As measured, Sc2O3 (Ia-3) has a highest zone-centre phonon of 669 cm⁻¹ (powder, Raman). According to MACE-MPA-0+D3(BJ) (machine-learned potential), Sc2O3 (scandium oxide) in C2/m, no. 12 (remark: without LO-TO splitting) has a highest phonon wavenumber at q = 0 (without LO–TO splitting) of 642 cm⁻¹.